Simulation summary

When trigonal MoSi₅Sn₆ (P3m1) is calculated with HISS, the density of states within about 0.4 eV of the Fermi energy is 0.105 states/eV per atom, the spin polarization around the Fermi energy is 10.54 % and the largest local magnetic moment (spin contribution) is 2.401 Bohr magnetons.
We ran DFT-PBEsol on hexagonal Nb₂Zr₃MoN₆ (P6̄m2) and found that its density of states within about 0.4 eV of the Fermi energy is 0.437 states/eV per atom, its Hill-averaged shear modulus GH is 159.9 GPa, its VRH Young's modulus is 407.6 GPa, its C11 is 526.5 GPa, its C12 is 189.2 GPa and its C13 is 177.4 GPa.
We ran r2SCAN+D3(BJ)-ATM+SOC on tetragonal NbTa₅Si₂ (P4̄m2) and found that its density of states within about 0.4 eV of the Fermi energy is 0.879 states/eV per atom.
We ran DFT-r2SCAN on tetragonal ZrHfH₄ (P4/mmm) and found that its density of states within about 0.4 eV of the Fermi energy is 0.203 states/eV per atom, its highest Gamma-point phonon wavenumber of the calculated cell is 1381 cm^-1 and its mixing enthalpy with respect to I4/mmm ZrH₂ and I4/mmm HfH₂ is -1.094 meV/atom.
When orthorhombic Pt₂Ir₂Sr₄C₃N (Fmmm) is calculated with r2SCAN+SOC, the density of states within about 0.4 eV of the Fermi energy is 0.344 states/eV per atom.
When RhCdAuZn3 (I4/mmm) is calculated with DFT-r2SCAN, the density of states within about 0.4 eV of the Fermi energy is 0.272 states/eV per atom, the highest Gamma-point phonon wavenumber of the calculated cell is 235.9 cm^-1 and the mixing enthalpy with respect to P4/mmm RhAu₂Zn₃ and P4/mmm RhCd₂Zn₃ is -23.84 meV/atom.
When A15 RhNb₃ is calculated with DFT (LDA), the density of states within about 0.4 eV of the Fermi energy is 0.910 states/eV per atom.
Measurements on FeAsO4 (P21/c) find an ordered moment of 4.01 μB (for Fe, 4.2 K, time-of-flight neutron powder diffraction). When tetragonal FeAsO₄ (I4₁md) is calculated with vdW-DF-C09, the density of states within about 0.4 eV of the Fermi energy is 0.265 states/eV per atom, the spin polarization around the Fermi energy is -61.95 % and the largest local magnetic moment (spin contribution) is 0.857 Bohr magnetons.
We ran HISS on monoclinic Ti₆Zr₃CN₂ (C2/m) and found that its density of states within about 0.4 eV of the Fermi energy is 0.449 states/eV per atom and its highest Gamma-point phonon wavenumber of the calculated cell is 660.5 cm^-1.
We ran DFT-r2SCAN on tetragonal NiRuCoSc₃ (I4/mmm) (remark: doubtful: a missing or small moment may come from starting with too little spin, or none) and found that its density of states within about 0.4 eV of the Fermi energy is 0.411 states/eV per atom, its highest Gamma-point phonon wavenumber of the calculated cell is 314.8 cm^-1 and its mixing enthalpy with respect to P4/mmm Sc₃Ru₂Ni and P4/mmm Sc₃Co₂Ni is 18.01 meV/atom.
We ran DFT (LDA) on monoclinic NbWS₂Te₂ (Cm) and found that its density of states within about 0.4 eV of the Fermi energy is 0.462 states/eV per atom.
When orthorhombic AgAu₃ (Fmmm) is calculated with WC, the density of states within about 0.4 eV of the Fermi energy is 0.290 states/eV per atom.
We ran DFT-r2SCAN on rhombohedral In₅Ga₂P₃Bi₄ (R3m) and found that its density of states within about 0.4 eV of the Fermi energy is 0.160 states/eV per atom.
We ran DFT-r2SCAN on monoclinic Ir₃RuNi₂Sc₆ (C2/m) and found that its density of states within about 0.4 eV of the Fermi energy is 0.412 states/eV per atom, its highest Gamma-point phonon wavenumber of the calculated cell is 292.5 cm^-1 and its mixing enthalpy with respect to P4/mmm Sc₂RuIr and P4/mmm Sc₂NiIr is -13.64 meV/atom.
We ran r2SCAN+rVV10 on tetragonal NbTaHfC₃ (P4mm) and found that its density of states within about 0.4 eV of the Fermi energy is 0.288 states/eV per atom.
When PbSi5C4Ge2 (P3m1) is calculated with r2SCAN-L, the density of states within about 0.4 eV of the Fermi energy is 0.160 states/eV per atom.
We ran DFT-HSE06 on Ba4Pt2ZnCuSb4 (Imm2) and found that its density of states within about 0.4 eV of the Fermi energy is 0.134 states/eV per atom.
We ran DFT-r2SCAN on tetragonal Cd₄Sr₂Ba₂Si₃Ge (I4mm) (cell parameters taken from Ba₂Sr₂Mg₄Si₃Ge) and found that its density of states within about 0.4 eV of the Fermi energy is 0.165 states/eV per atom.
We ran optB88-vdW on VTa3Nb2C6 (P3m1) and found that its density of states within about 0.4 eV of the Fermi energy is 0.382 states/eV per atom.
When Rh3AgGa2 (P4/mmm) is calculated with r2SCAN+SOC, the density of states within about 0.4 eV of the Fermi energy is 0.450 states/eV per atom.
When VMo (Cmmm) is calculated with HSEsol, the density of states within about 0.4 eV of the Fermi energy is 0.718 states/eV per atom.
When YCoRuP2 (F222) is calculated with r2SCAN+rVV10, the density of states within about 0.4 eV of the Fermi energy is 0.459 states/eV per atom and the mixing enthalpy with respect to I4/mmm YCo₂P₂ and I4/mmm YRu₂P₂ is 59.36 meV/atom.
We ran r2SCAN+D3(BJ) on tetragonal Sn₂Zn₄CdMg₅ (I4/mmm) and found that its density of states within about 0.4 eV of the Fermi energy is 0.315 states/eV per atom.
When tetragonal Al₄Ru₂Ti₃Sc₃ (I4/mmm) (shear strain of +4.5% between the [100] and [001] directions) is calculated with DFT-r2SCAN, the density of states within about 0.4 eV of the Fermi energy is 0.717 states/eV per atom, the strain energy Es is 8.797 meV/atom and the τ_shear is 3.807 GPa.
When orthorhombic Ir₂RuVO₈ (Immm) is calculated with revTPSS, the density of states within about 0.4 eV of the Fermi energy is 0.529 states/eV per atom, the spin polarization around the Fermi energy is 14.50 % and the largest local magnetic moment (spin contribution) is 0.857 Bohr magnetons.
We ran DFT-PBEsol on Sn5Ge4C3 (Cm) (remark: doubtful) and found that its density of states within about 0.4 eV of the Fermi energy is 0.305 states/eV per atom.
We ran r2SCAN+D3(BJ) on tetragonal Nb₄TiTaSi₄ (P4/m) and found that its density of states within about 0.4 eV of the Fermi energy is 0.465 states/eV per atom.
When tetragonal PdNi₂Cr (P4/mmm) is calculated with BEEF-vdW, the density of states within about 0.4 eV of the Fermi energy is 1.372 states/eV per atom, the spin polarization around the Fermi energy is 64.47 % and the largest local magnetic moment (spin contribution) is 2.662 Bohr magnetons.
We ran rev-vdW-DF2 on orthorhombic CdFe₃ (Cmmm) (remark: doubtful: the cells may differ in a second way, such as a distortion that only some of them made, so their differences needn't come from the stated change) and found that its density of states within about 0.4 eV of the Fermi energy is 0.965 states/eV per atom and its spin polarization around the Fermi energy is -35.61 %.
We ran TASK on TaAu4 (I4/mmm) and found that its density of states within about 0.4 eV of the Fermi energy is 0.384 states/eV per atom.
When AgIn2NiBiSb (C2) is calculated with DFT-r2SCAN, the density of states within about 0.4 eV of the Fermi energy is 0.449 states/eV per atom, the highest Gamma-point phonon wavenumber of the calculated cell is 151.1 cm^-1 and the mixing enthalpy with respect to F222 AgIn₂NiBi₂ and F222 AgIn₂NiSb₂ is -3.437 meV/atom.
When monoclinic Al₆WNbNi₄ (C2/m) is calculated with DFT-r2SCAN, the density of states within about 0.4 eV of the Fermi energy is 0.537 states/eV per atom.